Computed values

monoclinic CoNi3O4 (P2/m) (-1.5% [100] uniaxial strain) was studied in DFT (PBEsol), where its volume equals 8.8 Å³ per atom.

Within MACE-MPA-0 (machine-learned potential), rutile-type CaBr2 (+2% [110] uniaxial strain) is found to have a volume of 35.1 Å³ per atom. Experiment gives unstrained CaBr2 (Pnnm) a volume of 32.74 Å³/atom (diffraction).